According to LDA, ScAgF4 (space group P21/c) has a computed smallest valence-to-conduction band gap at the same k-point of 2.263 eV.
At the HSE06 level, the (100) surface of InAl4As3Sb2 (space group C2) (4.7 Å film) shows a computed smallest valence-to-conduction band gap at the same k-point of 0.577 eV.
According to HSE06+D3, a two-dimensional crystal of monoclinic RhBr3 (space group C2/m) (1-layer slab) has a computed smallest valence-to-conduction band gap at the same k-point of 3.002 eV.
According to HSE06+D3(BJ), a two-dimensional crystal of monoclinic VOF3 (space group P21/c) (1-layer slab) has a computed smallest valence-to-conduction band gap at the same k-point of 5.496 eV.
According to r2SCAN, BeAg2I4 (space group I-42m) has a computed smallest valence-to-conduction band gap at the same k-point of 2.976 eV.
According to BLYP, the (110) orthorhombic ordered Sn0.25Ge0.75 surface (space group Pmm2) (10.6 Å thick hydrogen-passivated film) has a computed smallest valence-to-conduction band gap at the same k-point of 0.887 eV.
According to MGGAC, orthorhombic Li3BrI2 (space group Imm2) has a computed smallest valence-to-conduction band gap at the same k-point of 5.691 eV.
Measurements on MgMoO4 (C2/m) find an optical gap of 4.97 eV (the energy at which the edge's Urbach tails converge, from 100 to 500 K, by optical absorption, on a single crystal). At the HISS level, the (001) wolframite-type MgMoO4 surface (7.3 Å thin film) shows a computed smallest valence-to-conduction band gap at the same k-point of 4.839 eV.
According to HSE06, the (11-20) hexagonal BaCuSb surface (space group P63/mmc) (6.8 Å thin film) has a computed smallest valence-to-conduction band gap at the same k-point of 1.044 eV.
According to HSE06, the (010) orthorhombic In3Al2N2P3 surface (space group Imm2) (3.8 Å thin film) has a computed smallest valence-to-conduction band gap at the same k-point of 1.251 eV.
At the vdW-DF2 level, the (11-20) trigonal ordered Mg0.25Cd0.25Zn0.5Te surface (space group P3m1) (8.8 Å thin film) shows a computed smallest valence-to-conduction band gap at the same k-point of 1.774 eV.
At the r2SCAN level, the (110) surface of GaAlNAs (space group P2221) (10.7 Å film) shows a computed smallest valence-to-conduction band gap at the same k-point of 0.596 eV.
According to r2SCAN, a (010) film of MgCdZnTe3 (about 9 Å thick (on the ordered crystal's own axes)) has a computed smallest valence-to-conduction band gap at the same k-point of 2.468 eV.
At the HSEsol level, the (11-20) rhombohedral KAgF6 surface (space group R-3m) (7.7 Å thin film) shows a computed smallest valence-to-conduction band gap at the same k-point of 3.733 eV.
At the HISS+SOC level, the (10-11) trigonal Ti2SnO6 surface (space group P-31m) (12.4 Å thin film) shows a computed smallest valence-to-conduction band gap at the same k-point of 4.809 eV.
According to HSE12, the (010) surface of Mg3Zn3S5Se (space group Cm) (5.9 Å film) has a computed smallest valence-to-conduction band gap at the same k-point of 3.994 eV.
According to LDA, monoclinic KHfO3 (space group C2/c) has a computed smallest valence-to-conduction band gap at the same k-point of 3.306 eV.
At the HSE06 level, the (001) cubic IrAsTe surface (space group P213) (15.4 Å thin film) shows a computed smallest valence-to-conduction band gap at the same k-point of 0.978 eV.
According to HSE06+D3(BJ), a sheet of USb2O6 (space group C2/m) (2 layers) has a computed smallest valence-to-conduction band gap at the same k-point of 3.123 eV and a harmonic mean of the directional hole effective masses of 1.369 m_e.
According to HISS+SOC, the (100) orthorhombic Cd3S2Te surface (space group Imm2) (6.4 Å thin film) has a computed smallest valence-to-conduction band gap at the same k-point of 2.832 eV.
At the WC level, the (11-20) rhombohedral ordered ZnS0.5Te0.5 surface (space group R3m) (8.1 Å thin film) shows a computed smallest valence-to-conduction band gap at the same k-point of 1.990 eV.
At the HSE06 level, the (101) tetragonal Ti5Te4 surface (space group I4/m) (3.4 Å thin film) shows a computed smallest valence-to-conduction band gap at the same k-point of 0.696 eV.
According to TASK, the (110) surface of AcBr2I (space group Cmcm) (8.9 Å film) has a computed smallest valence-to-conduction band gap at the same k-point of 4.743 eV.
In the lab, SnO2 (P42/mnm) shows a band gap of 3.6 eV (n-type). According to TASK, rutile SnO2 (space group P42/mnm) has a computed smallest valence-to-conduction band gap at the same k-point of 2.708 eV.
At the HSE06+D3(BJ) level, ZrSnS4 (space group C2/m) shows a computed smallest valence-to-conduction band gap at the same k-point of 2.064 eV.
According to HISS, BaZnTiSe4 (space group P4/nbm) has a computed smallest valence-to-conduction band gap at the same k-point of 3.428 eV and a harmonic mean of the directional hole effective masses of 0.704 m_e.
According to TASK, the (11-20) rhombohedral CuHfNS surface (space group R-3m) (9.0 Å thin film) has a computed smallest valence-to-conduction band gap at the same k-point of 1.554 eV.
According to HISS, the (11-20) trigonal ordered Hg0.25Zn0.75Se surface (space group P3m1) (8.1 Å thin film) has a computed smallest valence-to-conduction band gap at the same k-point of 2.749 eV.
According to r2SCAN, the (100) orthorhombic GeSi5 surface (space group Pmn21) (7.7 Å thick hydrogen-passivated film) has a computed smallest valence-to-conduction band gap at the same k-point of 1.435 eV.
According to HSE06, the (11-20) surface of Cd4HgSTe4 (space group R3m) (9.0 Å film) has a computed smallest valence-to-conduction band gap at the same k-point of 1.929 eV.
According to HISS, the (100) tetragonal NaBTiO4 surface (space group I-4) (4.9 Å thin film) has a computed smallest valence-to-conduction band gap at the same k-point of 6.525 eV.
At the SCAN level, the (100) orthorhombic AlB2PAs2 surface (space group Imm2) (3.5 Å thin film) shows a computed smallest valence-to-conduction band gap at the same k-point of 1.842 eV.